Simulation summary

crystal, symmetry, system, functional, result, experiment
Ba2O6TiZr, Fm-3m, -, PBE, unit cell dimension a 8.242 Å; mass per unit volume 6.048 g/cm^3; mean NN distance 2.197 Å; minimum first-shell coordination distance d_min of Ti 2.003 Å; first-shell Ti bond distance (max.) 2.003 Å, -
ThCr2Si2-type Co2LaP2, -, "biaxial ε∥ = +1%, (110) plane", PBEsol, DOS near EF (about ±0.2 eV) 0.825 states/eV per atom; E_strained − E_unstrained 1.755 meV per atom; avg. in-plane stress (+ = tension) 2.067 GPa, -
Si8VW3, P2/m, -, PET-OMAD-S (machine-learned potential), formation energy -0.47 eV atom⁻¹, -
AlGaSe3, Imma, -, PBEsol, volume per atom 21.4 Å^3/atom, -
HfN4Ti2Zr, Cmmm, "biaxial ε∥ = +1.5%, (001) plane", r2SCAN, unit cell dimension a 6.353 Å; cell length b 8.960 Å; c-axis lattice parameter 3.098 Å; mass per unit volume 7.937 g/cm^3; mean NN distance 2.211 Å; minimum first-shell coordination distance d_min of Zr 2.247 Å, -
InSbSe3, R3m, -, PBE+D3(BJ), K0 38 GPa, -
C15 Co2Nb, Fd-3m, -, MACE-MPA-0 (machine-learned potential), volume per atom 12.8 Å^3/atom, volume = 12.95 Å³/atom (diffraction)
Al4PAs2Sb, P3m1, on the lattice of Ga4PAs2Sb, LDA, theoretical smallest valence-to-conduction band gap at the same k-point 0.595 eV, -